DFT results

| Crystal | Space group | Case | Theory | Remark | Result | measured |
|---|---|---|---|---|---|---|
| FePtP6 | P2/c | - | r²SCAN | - | volume 15 Å³ per atom | - |
| Hf3ZrTi5 | P-62m | - | LDA | - | bulk modulus 123 GPa | - |
| Dy5Lu3Ru2Sn2 | F-43m | - | r²SCAN | - | shear modulus 32 GPa; Young's modulus 82 GPa | - |
| Ti6Ru8Sb3 | P3m1 | - | r²SCAN | - | bulk modulus 209 GPa | - |
| Fe5Pt4Au | P4/nmm | - | r²SCAN | the magnetic order is undecided | net magnetic moment 0.0 μB per atom | - |
| SiC | Pbca | - | r²SCAN | - | formation energy -0.2 eV per atom | SiC (cubic, beta, F-43m): formation enthalpy -65.3 kJ/mol, or -0.338 eV/atom (298.15 K) |
| Ti4Ge7MoF32 | P1 | - | r²SCAN+U+rVV10 | the magnetic order is undecided | largest atomic moment 2.25 μB; magnetisation 0.07 T; lead of parallel spins over the best other order 0.0 meV per magnetic atom | - |
| CuSi2N3 | Cmc21 | (100) surface | r²SCAN | - | ionization potential 5.6 eV | - |
| Ir2As | Fm-3m | (311) surface | r²SCAN+rVV10 | - | surface energy 2.1 J/m² | - |
| ordered Ba1.5Sr1.5LuIrO6 | R32 | - | r²SCAN | - | density 7.97 g/cm³; energy above competing phases 36 meV/atom; cohesive energy 5.81 eV/atom | - |
| Sc(SH)S(01-13) surface | P3m1 | - | r²SCAN | - | surface energy 0.4 J/m² | - |
| Y9Rh4Pd23 | P4/mmm | - | r²SCAN | - | net magnetic moment 0.0 μB per atom | - |
| AlP | P4/nmm | - | r²SCAN+rVV10 | - | volume 21 Å³ per atom | - |
| ScIr5As | P4/mmm | - | r²SCAN | - | shear modulus 114 GPa; Young's modulus 298 GPa | - |
| Ba32Ga12O | P-1 | - | r²SCAN+rVV10 | - | formation energy -0.4 eV per atom | - |
| RbBa3TaO6 | R-3c | - | r²SCAN0 | - | theoretical least direct gap 6.13 eV; density 6.61 g/cm³; energy above competing phases -4 meV/atom | - |
| YBi2O6 | I4/mmm | - | r²SCAN+rVV10 | - | volume 13 Å³ per atom | - |
| Ir2Si | Fm-3m | (111) surface, slab: large | r²SCAN | - | adsorption energy of H2O by r2SCAN -0.52 eV | - |
| α-AlF3 | R-3c | - | r²SCAN | - | bulk modulus 47 GPa | bulk modulus 53.06 GPa (powder, 295 K, diamond-anvil X-ray diffraction) |
| LiZnGaSi3S3 | C2/m | - | r²SCAN+rVV10 | - | formation energy -0.7 eV per atom | - |
| CaNiBN | P4/nmm | - | r²SCAN+rVV10 | - | bulk modulus 143 GPa | - |
| Pd2Sc23Ga7O48 | P1 | - | HSE06 | - | theoretical band gap with spin-orbit coupling 2.24 eV; energy above competing phases 35 meV/atom | - |
| AgAu2TaTe4 | P3m1 | - | r²SCAN+rVV10 | - | bulk modulus 70 GPa | - |
| ordered Cs0.5Rb0.5Sc3Hf2N6(001) surface | P2/m | - | r²SCAN | - | surface energy 0.2 J/m² | - |